Computed values

| Formula | Symmetry | System | Theory | Average volume per atom [Å^3/atom] | expt. |
|---|---|---|---|---|---|
| K2HfO2(O2) | C2/c | - | r²SCAN | 16.5 | - |
| PtMo2O8 | Pnnm | - | HSEsol | 15.9 | - |
| SrTi4Zn | P-3m1 | ISPIN = 1 | r²SCAN+rVV10 | 23.2 | - |
| LaTiSbO6 | P-1 | - | HSEsol | 13.2 | - |
| Bi6Mg16O25 | C2/m | - | r²SCAN+U | 11.9 | - |
| Rb15LiAg8Tb8Cl48 | R3m | no spin | r²SCAN+rVV10 | 29.6 | - |
| RbPtGa4Ge2 | P4/mmm | - | r²SCAN+rVV10 | 21.8 | - |
| SrIrO3 | Cmmm | - | r²SCAN | 12.3 | - |
| MgBe3SiN4 | P21/m | - | r²SCAN | 8.0 | - |
| Er3RhB4 | Pmmm | - | r²SCAN | 13.6 | - |
| CoPtHg8 | Pm-3m | - | r²SCAN | 23.9 | - |
| Hf3Os4Sn | P4/mmm | - | r²SCAN | 16.9 | - |
| Y2Hf3N6 | C2/m | - | HSE | 13.8 | - |
| CsIr2B2 | Pmna | - | r²SCAN+rVV10 | 22.4 | - |
| t-LaVO4 | - | - | r²SCAN | 15.2 | LaVO4 (P21/c): volume = 13.90 Å³/atom (293 K, diffraction) |
| BiIn31Sn8S32 | R3 | - | HSEsol | 26.5 | - |
| Sr6Mn2TiGe3O18 | Pmmm | - | r²SCAN | 11.1 | - |
| Hf2Ni3Si4 | Cmce | - | r²SCAN | 13.3 | - |
| NaCu2AsS4 | I-42m | - | HSE06+D3 | 19.3 | - |
| CuO2 | Pbca | - | r²SCAN+U | 9.8 | CuO2 (Fmmm): volume = 18.93 Å³/atom (diffraction) |
| La5Si2IF | C2/c | - | r²SCAN | 28.8 | - |
| Pr2IrAg | P4/mmm | - | r²SCAN | 24.7 | - |
| NaLi17O9 | Imm2 | - | r²SCAN | 8.4 | - |
| changchengite (BiIrS) | - | - | r²SCAN+rVV10 | 19.5 | - |